r2SCAN gives rhombohedral sodium niobate (space group R3c, no. 161) an energy gain upon hole self-trapping of 0.59 eV and a depth of the hole polaron level of 1.72 eV.
r2SCANh predicts that monoclinic LiCu7Ge8O8N8 (space group Cm, no. 8) has a computed Eg (with SOC) of 2.18 eV, a density of 5.14 g cm⁻³ and a formation energy ΔEcp relative to the most competing phases of 103 meV atom⁻¹.
r2SCAN predicts that CdZnSe2 (space group P-4m2) has a magnetic moment per atom of 0.00 μ_B/atom.
r2SCAN+rVV10 gives cubic lanthanum indium oxide (La6In2O) (space group Fm-3m, no. 225) an average volume per atom of 29.4 Å³ per atom.
r2SCAN+rVV10 gives triclinic Cu8Mg16PtIn7Se32 (space group P1, no. 1) a modulus of elasticity in shear of 16 GPa and a modulus of elasticity of 44 GPa.
r2SCAN predicts that wurtzite-derived magnesium germanium nitride(110) (remark: may be polar) has a surface energy of 2.10 J m-2.
r2SCAN predicts that the (001) surface of Ba3MgSi2O8 (space group C2/c) has an ionization potential of 5.49 eV.
RPA, on RPBE's structures gives hexagonal intermetallic TiNiGa(0001) (space group P-62m, no. 189) a RPA adsorption energy of CO of -2.67 eV.
r2SCAN+rVV10 predicts that hexagonal yttrium gallium silicide (Y10Ga3Si3) (space group P-62m, no. 189) has a ΔHf of -0.70 eV/atom.
r2SCAN predicts that Ce5Si3 (space group I4/mcm) has a modulus of elasticity in shear of 38 GPa and a modulus of elasticity of 94 GPa.
r2SCAN+rVV10 predicts that hexagonal intermetallic SrAl5 (space group P6/mmm, no. 191) has a density of 3.00 g cm⁻³, a formation energy ΔEcp relative to the most competing phases of 61 meV atom⁻¹, a cohesive energy of 3.60 eV/atom and a total density of states (TDOS) at EF of 0.39 per eV per atom.
the study of a defect (r2SCAN, against HSE06's band edges) gives interstitial Na (Na_i) in tetragonal Cd2OSe (space group I-42d, no. 122) a defect formation energy for a midgap Fermi level, minimized over the allowed atomic chemical potentials of -0.13 eV and a midgap interstitial formation energy E_form relative to the elemental phase of -1.35 eV.
the study of a defect in HSE06 (with r2SCAN's lattice and size correction) gives interstitial Fe (Fe_i) in zinc-blende indium phosphide (space group F-43m, no. 216) a HSE06 ionization energy of the deepest defect level, measured from the nearer band edge of 0.63 eV.
BEEF-vdW, on RPBE's structures predicts that the (111) face of cubic tantalum nickel carbide (Ta4Ni2C) (space group Fd-3m, no. 227) has a CO adsorption energy (BEEF-vdW) of -2.34 eV.
r2SCAN gives a neutral Si vacancy (VSi) in tetragonal ordered Cd0.5Zn0.5SiAs2 (space group I-4, no. 82) (Si-rich regime) an energy of formation of 2.22 eV.
RPBE predicts that the (10-10) face of hexagonal zirconium aluminum nitride (Zr2AlN) (space group P6_3/mmc, no. 194) has a DFT-RPBE adsorption energy E_ads of H of -0.76 eV, a RPBE-calculated adsorption energy E_ads for OH of -1.762 eV and a H adsorption energy minus OH adsorption energy (RPBE) of 1.00 eV.
r2SCAN+U+rVV10 gives triclinic nickel metavanadate (space group P-1, no. 2) (remark: the magnetic order is undecided) a largest atom-resolved magnetic moment of 1.66 Bohr magnetons, a volume magnetization μ0M of 0.24 T and a ferromagnetic stabilization energy relative to the lowest competing magnetic order of -1 meV per magnetic atom.
r2SCAN gives orthorhombic niobium silver boride (Nb15AgB16) (space group Cmm2, no. 35) an average volume per atom of 11.4 Å³ per atom.
HSE06 predicts that tetragonal CuAlSiSe4 (space group I-4, no. 82) has a hole Fermi surface complexity factor (HSE06) of 4.4, a smallest principal hole effective mass (HSE06) of 0.63 m_0, a HSE06 hole effective mass along the heaviest direction of 8.60 m_0, a minimum vertical separation between the two highest valence bands near the VBM (HSE06) of 0.12 eV, an assured hole Fermi surface complexity factor (HSE06) of 1.4 and an assured m*_DOS,h (HSE06) of 1.12 m_0.
r2SCANh predicts that B16BiAs8P7 (space group I-4) has a computed energy band gap of 1.53 eV.
r2SCAN predicts that monoclinic NiP2 (space group C2/c) has a magnetic moment per atom of 0.00 μ_B/atom.
Experimentally, InS (Pnnm) has a volume of 23.29 Å³/atom (diffraction). r2SCAN predicts that tetragonal indium monosulfide (space group I4/mmm, no. 139) has an average volume per atom of 22.3 Å³ per atom.
r2SCAN predicts that cubic intermetallic Fe2IrGa (space group F-43m, no. 216) has a largest atom-resolved magnetic moment of 2.98 Bohr magnetons, a volume magnetization μ0M of 1.30 T, an absolute value of the spin polarization at EF of 45 % and a ferromagnetic stabilization energy relative to the lowest competing magnetic order of 128 meV per magnetic atom.
r2SCAN predicts that triclinic yttrium rhodium fluoride (Y11RhF36) (space group P1, no. 1) has a ΔHf of -4.19 eV/atom.